Simulation summary

ZnTiN2 (P63mc) by r²SCAN → V/N 11 Å^3/atom
LiOH·4H2O (P1) by r2SCAN+D4 → V/N 7 Å^3/atom
Lu$_2$Y$_3$P$_4$ (lutetium yttrium phosphide) (R$\bar{3}$m) by r2SCAN+rVV10 → V/N 24 Å^3/atom
antimony selenoiodide (Pnma) by r²SCAN → V/N 34 Å^3/atom; vs measured: volume = 31.15 Å³/atom (diffraction)
KCo$_2$Te$_2$ (potassium cobalt telluride) (I4/mmm) by GGA-PBE → V/N 24 Å^3/atom
Tl$_2$HgGeTe$_4$ (I$\bar{4}$2m) by r²SCAN → V/N 33 Å^3/atom; vs measured: volume = 30.85 Å³/atom (175 K, diffraction)
LiGaP2S6 (P312) by r2SCAN+rVV10 → V/N 20 Å^3/atom
FeNiB$_2$ (iron nickel boride) (Pmc2$_1$) by r²SCAN → V/N 8 Å^3/atom
Be$_2$MnO$_3$ (beryllium manganese oxide) (Cmc2$_1$) by r²SCAN → V/N 8 Å^3/atom
VMoBr6 (P42/m) by r2SCAN+U+rVV10 → V/N 30 Å^3/atom
Nd2HgO4 (C2/m) by r2SCAN+rVV10 → V/N 16 Å^3/atom
LiMnGeF$_7$ (C2) by r2SCAN+rVV10 → V/N 11 Å^3/atom
CsOH·2H2O (P4mm) by r²SCAN → V/N 11 Å^3/atom; vs measured: CsH5O3 (Pca21): volume = 11.31 Å³/atom (diffraction)
NaAlGe (P4/nmm) by r²SCAN → V/N 21 Å^3/atom; vs measured: volume = 21.46 Å³/atom (diffraction)
MnCrMoO$_6$ (manganese chromium molybdenum oxide) (P4$_2$nm) by r²SCAN → V/N 10 Å^3/atom
NaAuC2 (P4/mmm) by r²SCAN → V/N 18 Å^3/atom
AsI3 (P-1) by r2SCAN+D4 → V/N 39 Å^3/atom; vs measured: AsI3 (R-3): volume = 40.19 Å³/atom (diffraction)
Rb$_2$TlGaTe$_4$ (rubidium thallium gallium telluride) (C2/c) by r²SCAN → V/N 41 Å^3/atom
Nb$_3$Mo$_3$Si$_2$ (niobium molybdenum silicide) (R32) by r²SCAN → V/N 15 Å^3/atom
K$_2$Au$_4$S$_3$ (potassium gold sulfide) (Pmmn) by r²SCAN → V/N 24 Å^3/atom
ordered CsI$_{0.75}$Cl$_{0.25}$ (P4/mmm) by r2SCAN+rVV10 → V/N 44 Å^3/atom
calcium metavanadate (C2/m) by r²SCAN → V/N 14 Å^3/atom
Ag$_2$Cr$_3$(P$_2$S$_6$)S$_4$ (C2) by r2SCAN+rVV10 → V/N 21 Å^3/atom
MgV$_2$O$_4$ (magnesium vanadium oxide) (I$\bar{4}$) by r2SCAN+U → V/N 14 Å^3/atom; vs measured: MgV2O4 (Fd-3m): volume = 10.66 Å³/atom (diffraction)